{"formula": "rhombohedral lanthanum hafnium oxide (La2HfO4)", "sg": "R3m", "xc": "r2SCAN", "remark": "the magnetic order is undecided", "maximum atomic magnetic moment μ_max [μB]": 0.22, "magnetization [T]": 0.06}
{"formula": "tetragonal chromium germanide (Cr5Ge)", "sg": "P4/nmm", "case": "spin polarisation off", "xc": "r2SCAN", "ΔH_f [eV/atom]": 0.2}
{"formula": "Li3FeO4", "sg": "P2/c", "xc": "r2SCAN+U", "B_0 [GPa]": 103}
{"formula": "rhombohedral intermetallic Y2Mn3Ni", "sg": "R-3m", "case": "(11-20)-oriented surface", "xc": "r2SCAN", "surface formation energy [J m-2]": 1.4}
{"formula": "rhombohedral Zr2As2Te", "sg": "R-3m", "xc": "r2SCAN+rVV10", "calculated density [g cm⁻³]": 6.55, "decomposition energy (negative if stable) [meV atom⁻¹]": 37, "atomization energy per atom [eV/atom]": 5.25, "density of states at the Fermi level [per eV per atom]": 0.34}
{"formula": "orthorhombic barium cobalt oxide (BaCo2O3)", "sg": "Fdd2", "xc": "r2SCANh", "calculated band gap [eV]": 3.0}
{"formula": "trigonal intermetallic Nb2W3Mo4", "sg": "P-3m1", "xc": "r2SCAN", "magnetic moment [Bohr magnetons per atom]": 0.0}
{"formula": "orthorhombic zinc manganese selenide (ZnMnSe2)", "sg": "Pmn2_1", "xc": "HSE06", "calculated band gap [eV]": 2.7}
{"formula": "orthorhombic ytterbium molybdenum nitride (Yb2MoN4)", "sg": "Fddd", "xc": "r2SCAN", "volume per atom [Å³ per atom]": 14}
{"formula": "tetragonal Cu4PtPdNiCo3", "sg": "P4/mmm", "xc": "r2SCAN", "remark": "the magnetic order is undecided", "maximum atomic magnetic moment μ_max [μB]": 2.08, "magnetization [T]": 0.64, "magnitude of the spin polarization at the Fermi level [%]": 32, "E(lowest non-FM order) − E(FM) [meV per magnetic atom]": 0.0}
{"formula": "AlVO(BO3)", "sg": "Pnma", "xc": "r2SCAN+U", "calculated band gap [eV]": 1.6}
{"formula": "CrTi2N4", "sg": "Fd-3m", "case": "(111) surface", "xc": "r2SCAN", "WF [eV]": 3.7}
{"formula": "orthorhombic aluminum phosphate", "sg": "Pna2_1", "expt.": "AlPO4 (P3121): volume 12.89 Å³/atom (diffraction)", "xc": "r2SCAN+rVV10", "volume per atom [Å³ per atom]": 16}
{"formula": "orthorhombic yttrium nickel titanium sulfide (YNiTiS5)", "sg": "Pnnm", "xc": "r2SCAN+rVV10", "magnetic moment [Bohr magnetons per atom]": 0.0}
{"formula": "monoclinic barium yttrium nitride (Ba3YN3)", "sg": "P2_1/c", "xc": "r2SCAN+rVV10", "volume per atom [Å³ per atom]": 23}
{"formula": "CrVTe4", "sg": "P21/c", "xc": "r2SCAN+rVV10", "ΔH_f [eV/atom]": -0.4}